Simulation summary

InVO4 (space group Cmcm) was studied in GGA-PBE, where its volume equals 14.2 Å³/atom. Measurements on InVO4 (Cmcm) find a volume of 13.53 Å³/atom (diffraction).